First-principles data

1. W5Mo4 (C2/m, No. 12): MACE-MPA-0 (machine-learned potential) (remark: without LO-TO splitting) highest zone-center phonon frequency 254 cm-1
2. Pt2NiAl3 (R3m, No. 160): DFT-HSE06 (remark: without LO-TO splitting) highest zone-center phonon frequency 329 cm-1
3. KAlSi (P-6m2, No. 187): DFT-r2SCAN (remark: without LO-TO splitting) highest zone-center phonon frequency 450 cm-1
4. CsRb3Te2 (P-4m2, No. 115): HSEsol (remark: without LO-TO splitting) highest zone-center phonon frequency 87 cm-1
5. Rb2SiP2 (Ibam), on the lattice of K2SiP2: DFT-r2SCAN (remark: without LO-TO splitting) highest zone-center phonon frequency 501 cm-1
6. LiAlO2 (I-42d, No. 122), on the lattice of LiGaO2: DFT-r2SCAN (remark: without LO-TO splitting) highest zone-center phonon frequency 742 cm-1
7. TiIr (Cmmm, No. 65): DFT-PBEsol (remark: without LO-TO splitting) highest zone-center phonon frequency 305 cm-1
8. Ta3Rh5 (Cmmm, No. 65), +1.6% biaxial strain in the (001) plane, other dimensions held: DFT-PBEsol (remark: without LO-TO splitting) highest zone-center phonon frequency 197 cm-1
9. C5N4 (R3c), at 1.5 GPa: r²SCAN+D3(BJ) (remark: without LO-TO splitting) highest zone-center phonon frequency 2374 cm-1
10. B19 VPt (Pmma), +1.6% uniaxial strain along [010]: DFT-r2SCAN (remark: without LO-TO splitting) highest zone-center phonon frequency 255 cm-1
11. Ru5Cu (P-62m, No. 189): PET-MAD-S 1.6 (machine-learned potential) (remark: without LO-TO splitting) highest zone-center phonon frequency 253 cm-1
12. YAgSeS (P3m1, No. 156), +1% biaxial strain in the (0001) plane: DFT-r2SCAN (remark: without LO-TO splitting) highest zone-center phonon frequency 320 cm-1
13. BaHBrCl (Pm, No. 6), at 2 GPa: SevenNet-l3i5 (machine-learned potential) (remark: without LO-TO splitting) highest zone-center phonon frequency 4270 cm-1
14. Nb2W3Ta4 (P-3m1), on the lattice of Nb2W3Mo4: SevenNet-0 (machine-learned potential) (remark: without LO-TO splitting) highest zone-center phonon frequency 190 cm-1
15. CdLuAsS (R3m, No. 160): DFT-r2SCAN (remark: without LO-TO splitting) highest zone-center phonon frequency 285 cm-1
16. ScPtRhIn (F-43m, No. 216): DFT-r2SCAN (remark: without LO-TO splitting) highest zone-center phonon frequency 228 cm-1
17. KRb3Ag4Se4 (I4mm, No. 107), +1.8% shear strain between [001] and [110]: MACE-MPA-0 (machine-learned potential) (remark: without LO-TO splitting) highest zone-center phonon frequency 127 cm-1
18. InGaAl2Sb2As2 (Cm, No. 8), +3.6% uniaxial strain along [010], other dimensions held: DFT-PBEsol (remark: without LO-TO splitting) highest zone-center phonon frequency 323 cm-1
19. Zr2RhZn (Fm-3m, No. 225): optPBE-vdW (remark: without LO-TO splitting) highest zone-center phonon frequency 175 cm-1
20. TiCr5 (C2/m, No. 12): DFT-HSE06 (remark: without LO-TO splitting) highest zone-center phonon frequency 375 cm-1
21. Sr3S2Se (P-3m1): PET-OMat-S (machine-learned potential) (remark: without LO-TO splitting) highest zone-center phonon frequency 247 cm-1
22. RbK4AuBi2 (R-3m, No. 166): DFT-r2SCAN (remark: without LO-TO splitting) highest zone-center phonon frequency 143 cm-1
23. zinc-blende MgTe, +2.25% shear strain between [001] and [110]: DFT-PBEsol (remark: without LO-TO splitting) highest zone-center phonon frequency 240 cm-1; vs measured: unstrained MgTe (phase not stated): zone-centre TO phonon 235 cm⁻¹ (300 K, Raman spectroscopy)
24. wurtzite BeTe (P63mc), at 2 GPa: DFT-PBEsol (remark: without LO-TO splitting) highest zone-center phonon frequency 530 cm-1; vs measured: BeTe (F-43m): highest zone-centre phonon 461 cm⁻¹ (film, Raman scattering)